cubic ordered Mg0.75Hg0.25Se in P-43m, #215
functional: hybrid DFT (HSE06)
calculated energy band gap: 2.3 eV

orthorhombic Be2PN3 in Cmc2_1, #36, neutral N vacancy, in the nitrogen-rich limit
functional: DFT (r2SCAN)
energy of formation: 4.6 eV

orthorhombic RuB2 (110)
functional: DFT (r2SCAN)
workfunction: 5.3 eV

triclinic TaZn7Ge8As12P4 in P1, #1
functional: HSEsol
calculated density: 5.36 g/cm^3
E_compound − E_competing phases: 131 meV atom⁻¹

rhombohedral DySbTe2Se in R3m, #160
functional: hybrid DFT (HSE06)
remark: 4f levels left out
calculated energy band gap: 0.6 eV

FeCo6 in C2/m, dilute Ta solute
functional: DFT (r2SCAN)
dissolution energy of tantalum: 0.44 eV
solution energy of Ta at the solubility limit: 0.86 eV
Ta impurity relaxation volume Ω_rel: 6.5 Å³

monoclinic PbCd16Zn7Se16S8 in Pm, #6
functional: HSEsol
V/N: 25 Å³ per atom

diamond-cubic Ge in Fd-3m
functional: evGW0
calculated energy band gap: 0.8 eV

tetragonal Ta4ZnB (001) in P4/mcc, #124
functional: DFT-PBEsol
workfunction: 4.8 eV

triclinic Ba7MnAl16O32 in P1, #1
functional: DFT (r2SCAN)
remark: the magnetic order is undecided
magnetization M: 0.1 μ_B/atom

triclinic Sc7IrMo12O48 in P1, #1
functional: DFT (r2SCAN)
calculated density: 3.30 g/cm^3
E_compound − E_competing phases: 7 meV atom⁻¹
cohesion energy: 6.06 eV per atom

triclinic Bi12Ta3ReO28 in P1, #1
functional: hybrid DFT (HSE06)
calculated energy band gap: 1.9 eV

cubic TlTcO3 in Pm-3m, #221, neutral O vacancy
functional: DFT (r2SCAN)
M_tot(with vacancy) − M_tot(pristine): 0.00 μB

monoclinic CaGeO3 in C2/c, #15
functional: hybrid DFT (HSE06)
calculated minimum direct band gap: 5.24 eV
calculated E_gap with SO coupling: 5.20 eV
calculated density: 3.73 g/cm^3
E_compound − E_competing phases: 34 meV atom⁻¹
expt.: CaGeO3 (perovskite, Pnma): density 5.17 g/cm³

KZnInSe3 in Cmcm, (130) surface
functional: DFT (r2SCAN)
specific surface energy: 0.2 J m-2

KMgBO3 in P213, (210) surface
functional: DFT (r2SCAN)
specific surface energy: 0.8 J m-2

rhombohedral ordered Mg0.5Hg0.5Se0.5S0.5 in R3m, #160, substitutional Na on the Mg site
functional: a hydrogen-like model (on r2SCAN+rVV10's band mass)
remark: a hydrogen-like estimate
acceptor ionisation energy (EA − EV): 0.06 eV
deepest defect level measured from the nearest band edge: 0.06 eV

orthorhombic RbGd2CuS4 in Cmcm, #63
functional: DFT (r2SCAN)
V/N: 24 Å³ per atom
expt.: volume 23.69 Å³/atom (153 K, diffraction)

monoclinic Ag4CdSi2S7 in Cc, #9, pH: 7
functional: a Pourbaix diagram (r2SCAN, with tabulated energies of ions and oxides)
aqueous decomposition free energy ΔG_pbx at 0.15 V and pH 7: 0.40 eV per atom
dissolved plus gaseous atom fraction on an O- and H-free basis (pH = 7, E = 0.15 V): 57 %
volume ratio of oxygen-containing solid products to the parent phase at pH 7 and 0.15 V: 0.0

Sc2Ti3O9 in C2/m
functional: r2SCAN+rVV10
ΔEf: -3.3 eV per atom

orthorhombic NiRu2Al3 in Cmmm, #65
functional: DFT (r2SCAN)
magnetization M: 0.0 μ_B/atom

orthorhombic GdCoSi2 in Cmcm, #63
functional: DFT (r2SCAN)
rigidity modulus: 68 GPa
Young's modulus of elasticity: 173 GPa

tetragonal SrTiN2 in P4/nmm, #129
functional: hybrid DFT (HSE06)
V/N: 14 Å³ per atom

monoclinic Y4Fe3Al16 in Pm, #6
functional: DFT (r2SCAN)
magnetization M: 0.0 μ_B/atom